* gaspéite (CNiO₃), opposite spins on successive (101̄0) layers: r²SCAN largest local magnetic moment (spin contribution) 1.690 μ_B, energy with respect to the ferromagnetically initialized state -5.89 meV per Ni atom; vs lab value: CNiO3 (R-3c): ordered moment = 1.9 μB (for Ni, at 4.5 K, by neutron diffraction, on a powder)
* Cd3Zn5S8 in P3m1, +3% uniaxial strain along [1-100]: PBEsol mean atomic volume 21.5 Å³ per atom
* CdZnGe4O10 in Amm2, -2.4% biaxial strain in the (001) plane: LDA (remark: doubtful: it relaxed to a cell whose proportions differ from the given one's by over 8%) strain energy per atom 9.018 meV atom⁻¹, average in-plane normal stress (+ tensile, − compressive) -5.545 GPa
* F₁₈K₆Mn₂Ti in No. 164: r²SCAN largest local magnetic moment (spin contribution) 2.830 μ_B
* MoCSi in I4mm, +1.6% biaxial strain in the (001) plane: PET-OMat-S (machine-learned potential) min. optical phonon freq. at Γ (imag. as negative) 173.4 cm^-1
* C₆NbTa₅ in No. 47, biaxial ε∥ = +1.5%, (001) plane: PBE lattice parameter along the a axis 3.210 Å, lattice parameter b 4.550 Å, lattice parameter c 9.431 Å, mass per unit volume 12.90 g/cm³, mean nearest-neighbor separation 2.243 Å, shortest bond length from C to its first coordination sphere 2.236 Å
* AuCuPdSn in No. 156: PBEsol E_f -0.01 eV/atom
* wurtzite GaP: PBE calculated lowest direct bandgap 1.286 eV; vs lab value: GaP (wurtzite, P63mc): band gap = 2.13 eV (nanostructure, 4 K)
* AgNa₅Te₃ in No. 189: PBEsol calculated bandgap 0.67 eV
* Co2Cu in P-3m1, +1% biaxial strain in the (0001) plane: MACE-MPA-0 (machine-learned potential) mean atomic volume 11.5 Å³ per atom
* Co₂Ni₂Si₅Zr₃ in No. 25: MACE-MPA-0 (machine-learned potential) mean atomic volume 15.8 Å³ per atom
* S₃SbTl in No. 62: PBE density of states within about 0.4 eV of the Fermi energy 0.338 states/eV per atom
* Ni₂OSe in No. 123, 5 GPa: PBEsol lattice parameter along the a axis 3.228 Å, lattice parameter c 4.501 Å, mass per unit volume 7.518 g/cm³, mean nearest-neighbor separation 2.250 Å, shortest bond length from Se to its first coordination sphere 2.250 Å, maximum distance from Se to its first-shell neighbors 2.283 Å
* Re2Mo2S3Te5 in Pm: LDA calculated bandgap 0.00 eV
* Na2MnZnP2 in P-4m2: PBE E_f -0.44 eV/atom
* CsRbGa6 in Cm, +3.6% shear strain between [010] and [100]: revPBE (remark: doubtful: the k-points may have missed a band edge, or a crossing of bands) calculated bandgap 0.29 eV
* ordered Hf₀.₅Ti₀.₅N in No. 123: PBEsol mean atomic volume 10.5 Å³ per atom
* C₂HfSi₂Sn in No. 156: PBEsol E_f 0.41 eV/atom
* SnTi in No. 194: PET-OMAD-S (machine-learned potential) min. optical phonon freq. at Γ (imag. as negative) -115.0 cm^-1
* CoNa₂O₄Sn in No. 12, biaxial ε∥ = -1%, (001) plane: r²SCAN magnetic moment 0.38 Bohr magnetons per atom
* O₆Pb₂SbSc in No. 123, P4/mmm-ordered, unlike-pair fraction 67%: r²SCAN calculated bandgap 2.77 eV
* TiRuO3 in R3c, -2% biaxial strain in the (0001) plane: PBEsol strain energy per atom 6.387 meV atom⁻¹, average in-plane normal stress (+ tensile, − compressive) -5.230 GPa
* I₂Mg, 2D slab: MS2 (remark: without LO-TO splitting) top zone-centre optical mode 289 cm^-1
* Ti4Co5Ni in P4/mmm: MACE-MPA-0 (machine-learned potential) mean atomic volume 12.7 Å³ per atom